| Crystal | Space group | System | Theory | Remark | Result | measured |
|---|---|---|---|---|---|---|
| BaAgP | P-6m2 | -1.5% uniaxial strain along [0001] | M06 | - | calculated lowest direct band-gap energy E_dir 2.079 eV | - |
| In4N3As | Pmm2, No. 25 | - | optB88-vdW | - | average DOS within approximately ±0.2 eV of the Fermi level 0.115 states/eV per atom | - |
| B7P2As3Sb2 | R3m, No. 160 | - | r2SCAN meta-GGA | doubtful | κ_L,c(300 K) 47.15 W m-1 K-1 | - |
| Bi2Sb2S3Se3 | R3m | - | HSE06+D3(BJ) | - | volume per atom 25.1 Å³ per atom | - |
| LaBa | P-3m1, No. 164 | - | WC | doubtful | average band velocity magnitude at E_F 2.261 10⁵ m/s | - |
| In2ScLaO6 | R-3, No. 148 | - | r2SCAN meta-GGA | - | volume per atom 15.1 Å³ per atom | - |
| GaInO3 II | - | - | MACE-MPA-0 (machine-learned potential) | - | formation energy from the elements -1.88 eV/atom | - |
| Pd | Fm-3m | - | r2SCAN meta-GGA | - | intrinsic resistivity at 300 K 9.7 uOhm cm | resistivity = 10.8 μΩ cm (bulk value) |
| Hg2Y | P6/mmm, No. 191 | - | DFT (PBEsol) | - | volume per atom 23.0 Å³ per atom | volume = 23.23 Å³/atom (diffraction) |
| BeO | P42/mnm, No. 136 | +2% biaxial strain parallel to (110), zero out-of-plane strain | r2SCAN+rVV10 | - | strain-induced change in total energy 8.331 meV/atom; avg. in-plane stress (+ = tension) 10.21 GPa | - |
| ZnCd3S2Se2 | R3m | - | PET-MAD-S 1.6 (machine-learned potential) | - | volume per atom 20.5 Å³ per atom | - |
| AgMoZr2 | P4/mmm, No. 123 | - | r2SCAN meta-GGA | - | product of resistivity and electron mean free path in the ab plane 10.72 10⁻¹⁶ Ω m²; ρ_0 × λ (∥ c) 10.34 10⁻¹⁶ Ω m² | - |